DFT results

Within a Pourbaix diagram (r2SCAN, with tabulated energies of ions and oxides), scandium sulfide (Sc₃S₄) (Cmmm) (pH: 7) is found to have a driving force to decompose in water at pH 7 and 1.23 V of 5.50 eV per atom, a share of its atoms other than O and H that dissolve or leave as gas at pH 7 and 1.23 V of 57 % and a volume of the solids with oxygen that it turns into at pH 7 and 1.23 V, over its own of 0.6.